According to MACE-MPA-0 (machine-learned potential), B2 FeCo has an incompressibility of 212 GPa. Experimentally, it has a bulk modulus of 188 GPa (300 K).

According to MACE-MPA-0 (machine-learned potential), Li<sub>4</sub>HfZrO<sub>6</sub> (space group C2) has an incompressibility of 104 GPa.

According to DFT (PBE), AuGaTe<sub>2</sub> (space group P3m1) has an incompressibility of 41 GPa.

According to DFT (PBE), ordered SrTe<sub>0.75</sub>Se<sub>0.25</sub> (space group Pm-3m) has an incompressibility of 36 GPa.